With MACE-MPA-0 (machine-learned potential), we obtain for norsethite BaMgC2O6 (space group R-3m) a volume of 12.8 Å³/atom. In the lab, it shows a volume of 12.21 Å³/atom (diffraction).

Calculations on In4Ga3P6As (space group Cm) (+2.25% shear strain between [010] and [100]) with PBEsol yield an energy relative to the unstrained cell of 1.783 meV/atom and a shear stress of 1.087 GPa.

With r²SCAN, we obtain for rock-salt AgCl (space group Fm-3m) (at 1 GPa) a lattice constant a of 5.507 Å, a density of 5.699 g/cm³, a mean distance to the nearest neighbour of 2.754 Å, a shortest distance from Ag to its first shell of neighbours of 2.754 Å, a longest distance from Ag to its first shell of neighbours of 2.754 Å and a change in volume of -1.829 %. In experiments on AgCl (Fm-3m) at ambient pressure, a = 5.55 Å. In experiments on AgCl (face centered cubic, Fm-3m) at ambient pressure, the density is 5.56 g/cm³.

With PBEsol, we obtain for ordered Hf0.5Ti0.5Ge (space group Pmma) a formation energy of -0.52 eV/atom.

Calculations on L12 TiPt3 (space group Pm-3m) (-2.4% biaxial strain in the (001) plane) with r²SCAN (remark: without LO-TO splitting) yield a highest zone-center phonon of 194 cm-1.

Calculations on Ru2PtNi (space group P2/m) (at 3 GPa) with PBE yield a longest distance from Ni to its first shell of neighbours of 2.682 Å and a change in volume of -1.095 %.

Calculations on c-BP (-1.5% uniaxial strain along [111], other dimensions held) with PBE+D3(BJ) yield a lowest optical phonon at the zone centre (negative if imaginary) of 828.4 cm⁻¹ and a mean electronic relative permittivity of 9.185. In experiments on unstrained BP (zinc-blende, F-43m), the electronic permittivity is 8.2.

Calculations on Hf2ZrCP (space group R3m) with PBEsol yield a formation energy of -0.84 eV/atom.